MS-PBEl gives L12-ordered CoPt3 (uniaxial [001] strain of +1%, laterally clamped) a net moment of 0.77 μB/atom. Measurements on unstrained Co0.25Pt0.75 (Pm-3m) find a saturation moment per atom of 0.61 μB. hybrid DFT (HSE06) gives CoNi4Cu3 (space group P2/m) (+2% biaxial strain in the (001) plane) a net moment of 0.71 μB/atom. DFT (r2SCAN) gives PtMn (space group P4/mmm) (+2.25% uniaxial strain along [100], other dimensions held) a net moment of 0.00 μB/atom. TM gives Fe4GaGe3 (space group R3) a net moment of 0.66 μB/atom.